| Crystal | Symmetry | System | Functional | Remark | Result | expt. |
|---|---|---|---|---|---|---|
| hexagonal Fe3 Ga1 Si2 | No. 191 | - | DFT-r2SCAN | - | largest atom-resolved magnetic moment 2.02 Bohr magnetons; volume magnetization μ0M 0.00 T; absolute value of the spin polarization at EF 0.00 %; energy of the lowest non-ferromagnetic order relative to the ferromagnetic state -45 meV per magnetic atom | - |
| monoclinic Ag2 Hg1 S3 Sn1 Te1(110) | No. 8 | - | DFT-r2SCAN | - | surface energy 0.28 J/m2 | - |
| monoclinic Mg1 Ni1 O12 P4 | No. 15 | - | Boltzmann equation in r²SCAN+U | without scattering by spins | lattice thermal conductivity anisotropy κ_max/κ_min at 300 K (r2SCAN+U, BTE) 1.24; lowest directional κL at 300 K (r2SCAN+U, phonon BTE) 2.33 W/(m·K); isotropically averaged lattice contribution to the thermal conductivity at 300 K (DFT+U, r2SCAN functional) 2.57 W/(m·K) | - |
| Ba3ZnNb2O9 | P-3m1 | - | DFT-r2SCAN | - | atomic volume 13.8 Å³ per atom | - |
| tetragonal Co1 La2 Sb4 | No. 115 | - | DFT-r2SCAN | - | bulk modulus 63 GPa | - |
| chalcopyrite BeSnP2 | - | - | an independent-particle absorption spectrum (r²SCAN, shifted to HSE06's gap) | - | calculated optical absorption edge minus bandgap 0.98 eV; Δn at 589 nm 0.176; index of refraction at 589 nm 3.43 | - |
| orthorhombic Ag1 La1 Ni1 | No. 63 | - | DFT-PBEsol | - | atomic volume 20.3 Å³ per atom | - |
| MgV13O18 | P1 | gap: own, wavelength: 227, thickness: 500 | r²SCAN+U | - | calculated optical absorption edge minus bandgap 0.02 eV; calculated Kane parameter Ep for the transition across the lowest direct bandgap 0.02 eV; index of refraction at 227 nm 2.22; Δn at 227 nm 0.091 | - |
| orthorhombic Ga1 Mg2 Pd2 | No. 71 | - | DFT-r2SCAN | - | density 6.37 g/cc; E_hull (compound itself excluded from the hull) 31 meV atom⁻¹; crystal binding energy relative to isolated atoms 3.51 eV/atom; DOS at the Fermi level 0.34 per eV per atom | - |
| cubic C1 Sc3 Si1 | No. 221 | wavelength: 365, thickness: 10 | DFT-r2SCAN | - | reflectance contrast between polarisations at 365 nm 0 points | - |
| triclinic Cr8 O21 | No. 1 | - | r²SCAN+U | - | modulus of rigidity (G) 17 GPa; elastic modulus 41 GPa | - |
| cubic Mo1 N4 Sc3 | No. 217 | - | DFT-HSE06 | - | calculated electronic band gap 1.62 eV | - |
| monoclinic B4 Mg2 Ni5 | No. 12 | - | DFT-r2SCAN | - | calculated electronic band gap 0.00 eV | - |
| orthorhombic Al1 Pd5 Sb1(001) | No. 62 | - | DFT-r2SCAN | - | surface energy 1.11 J/m2 | - |
| thortveitite-type Sc2Si2O7 | - | - | Boltzmann equation in r²SCAN | - | fraction of the phonon thermal conductivity carried by interband tunneling at 300 K (r2SCAN BTE) 4.00 %; ratio of largest to smallest principal lattice thermal conductivity at 300 K from the phonon Boltzmann equation at the r²SCAN level 1.10; worst-direction phonon thermal conductivity kph at 300 K (Boltzmann transport, r2SCAN) 8.97 W/(m·K); mode-averaged phonon linewidth normalized by frequency at 300 K with the r2SCAN meta-GGA 1.7 %; average κL (r2SCAN, 300 K) 9.54 W/(m·K) | thermal conductivity 9.3 W/(m K) (polycrystal, 295 K, steady-state thermoreflectance) |
| monoclinic ordered NiGe0.75Si0.25 | No. 11 | - | DFT-r2SCAN | - | degree of current spin polarization (negative when minority-spin dominated) 0.00 %; lowest plasma frequency ωp along any direction 4.63 eV; ωp (maximum over directions) 5.32 eV; ρλ figure of merit 13.7 10⁻¹⁶ Ω m²; ρλ figure of merit along the optimum axis 11.4 10⁻¹⁶ Ω m²; resistivity × electron MFP, worst axis 17.7 10⁻¹⁶ Ω m² | - |
| tetragonal Dy1 Ni4 P2 | No. 136 | - | DFT-r2SCAN | - | minimum over directions of the phonon-limited resistivity ρ at 300 K (r2SCAN, with SOC correction if any) 36.88 μΩ-cm | - |
| orthorhombic Ba1 F6 Ni2 | No. 62 | temperature: 300, grain: 20 | Boltzmann equation in r²SCAN+U | - | mean relative phonon linewidth at 300 K (BTE, r2SCAN+U) 3.06 %; wave-like tunneling fraction of the lattice thermal conductivity at 300 K from the Boltzmann transport equation with r2SCAN+U 18.22 % | - |
| orthorhombic O3 Sr1 Zn2 | No. 36 | - | r²SCAN0 | - | total magnetic moment per atom 0.00 μB/atom | - |
| pyrite-type CdS2 | Pa-3 | - | DFT-r2SCAN | - | atomic volume 21.3 Å³ per atom | - |
| CrSCl | Pmmn | - | r²SCAN+rVV10 | without scattering by spins | κ_lat along the a axis at 300 K from the phonon Boltzmann equation in r2SCAN 32.34 W/(m·K); r2SCAN lattice thermal conductivity κL in the b direction at 300 K from the phonon Boltzmann equation 13.26 W/(m·K); c-axis κ_lat at 300 K from first-principles Boltzmann transport (r²SCAN) 1.40 W/(m·K); isotopically pure average lattice thermal conductivity at 300 K (r2SCAN, BTE) 16.57 W/(m·K); vdW-corrected r2SCAN phonon thermal conductivity κph in the direction of best heat conduction at 300 K 32.3 W/(m·K) | - |
| orthorhombic Ge1 La2 Pt3 | No. 25 | - | Meep, on r²SCAN | - | wire-grid polarizer extinction ratio at 365 nm 27.8 dB; wire-grid polarizer transmittance at 365 nm 65 % | - |
| Gd2ZrO5 | Cmcm | - | DFT-r2SCAN | without LO-TO splitting | highest phonon wavenumber at q = 0 (without LO–TO splitting) 689 cm-1 | - |
| tetragonal Li1 N4 Ti4 | No. 87 | - | DFT-r2SCAN | - | modulus of rigidity (G) 134 GPa; elastic modulus 325 GPa | - |